DFT results

r²SCAN+SOC predicts that Sc4InAl [P-6m2] has a cell volume per atom of 22.2 Å³ per atom. MACE-MPA-0 (machine-learned potential) predicts that GaAlAsSb [Pmm2] ((001) in-plane biaxial strain of -1.6%) has a cell volume per atom of 26.1 Å³ per atom. DD-r²SCANH gives Na₂PdH₆ [Fm3̄m] (under uniaxial strain of +1% in the [001] direction) a computed E_gap of 5.09 eV. PET-OMat-S (machine-learned potential) predicts that TiRu₂PtAl₂ [Cmmm] has a G_VRH of 104.5 GPa, a Hill-averaged Young's modulus of 267.6 GPa, a Poisson's ratio (Hill) of 0.280, an aggregate compressional wave velocity VP of 5.930 km/s, a transverse elastic wave velocity in the polycrystal of 3.277 km/s and an elastic-constant Debye temperature TD of 449.0 K. MS2 gives LiInSe2 [I41/amd] a conduction-band effective mass of 0.46 m_0. LMBJ predicts that CaZn₂Ga₂N₄ [Cm] (remark: doubtful) has a hole effective mass mh* harmonically averaged over directions of 0.774 m_0. PET-OMat-S (machine-learned potential) gives Ga7PAs5Sb [R3m] a cell volume per atom of 24.2 Å³ per atom. HSE06 gives anhydrous copper nitroprusside (FeCuC₅N₆O) ((001) in-plane biaxial strain of +1.2%) a maximum local spin moment of 0.806 μ_B, an E_strain of 2.890 meV/atom and a mean in-plane normal stress in the tension-positive convention of 1.877 GPa. HSE06 gives LaIrGe₃ [I4mm] a cell volume per atom of 19.8 Å³ per atom. r²SCAN gives SrCo2Al9 [P6/mmm] a cell length a of 7.844 Å, a unit cell dimension c of 3.894 Å, a ρ_calc of 3.588 g cm⁻³ and an average distance from each atom to its closest neighbor of 2.498 Å. When it is measured, a = 7.899, c = 3.916 Å (powder XRD) and the density is 3.49 g/cm³ (single crystal, measured density). rSCAN predicts that Cu₅ZnAl₂ [Cmmm] has a computed E_gap of 0.00 eV. GGA-PBEsol predicts that BaSrZnAl [R3m] has a cell volume per atom of 36.4 Å³ per atom. sX-LDA gives TlAlPAs [R3m] a computed E_gap of 0.33 eV. HSE06+D3(BJ) predicts that 2H-niobium(IV) sulfide ((0001)-plane biaxial strain: +2.4%, cell clamped out of plane) has a lowest zone-centre optic mode frequency (negative when imaginary) of 42.55 cm^-1. HSE06 gives diniobium pentoxide (Nb₂O₅) [C2/m] (remark: doubtful: a label or description may not fit the structure that was computed) a computed E_gap of 3.99 eV. Experimentally, Nb2O5 (phase not stated) has a band gap of 3.48 eV. HSE06+BSE predicts that LuO₂ [Immm] (remark: doubtful) has a binding energy of the first direct exciton of 2.138 eV and a refractive index at 589 nm including excitonic effects of 2.016. r²SCAN predicts that Sr2PN [Cm] has a ρ_calc of 3.414 g cm⁻³, an average distance from each atom to its closest neighbor of 2.404 Å, a cell length a of 15.30 Å, a unit-cell edge length b of 3.842 Å, a unit cell dimension c of 7.309 Å and a lattice parameter β (conventional cell) of 94.31 °. HISS predicts that C15 ZrCo₂ (under uniaxial strain of -1.6% in the [001] direction) has an average DOS within approximately ±0.2 eV of the Fermi level of 0.635 states/eV per atom. PET-OMat-S (machine-learned potential) predicts that Sc₄Y₃N₇ [R3m] has a lowest zone-centre optic mode frequency (negative when imaginary) of 75.30 cm^-1. r²SCAN gives LaPt₂CuSi₂ [P3̄m1] a ρ_calc of 10.09 g cm⁻³, an average distance from each atom to its closest neighbor of 2.603 Å, a cell length a of 4.185 Å, a unit cell dimension c of 7.037 Å and a mean Cu-site bond distance (CN = 12) of 2.737 Å. GGA-PBEsol gives Sc₂Ru₃Pt [R3̄m] an elastic tensor component C33 of 344.4 GPa, an elastic tensor component C44 of 93.27 GPa, a Poisson's ratio (Hill) of 0.330, an aggregate compressional wave velocity VP of 5.577 km/s, a transverse elastic wave velocity in the polycrystal of 2.812 km/s and an elastic-constant Debye temperature TD of 371.5 K. evGW0@r²SCAN gives Cs₂YSbTe₄ [P2/m] a computed smallest valence-to-conduction band gap at the same k-point of 2.098 eV. GGA-PBEsol predicts that LuTaN₂O [Pmc2₁] has a computed E_gap of 1.40 eV. r²SCAN gives CuGaSnTe₄ [I4̄] (remark: without LO-TO splitting) a maximum zone-center phonon frequency (no LO-TO splitting) of 199 cm^-1.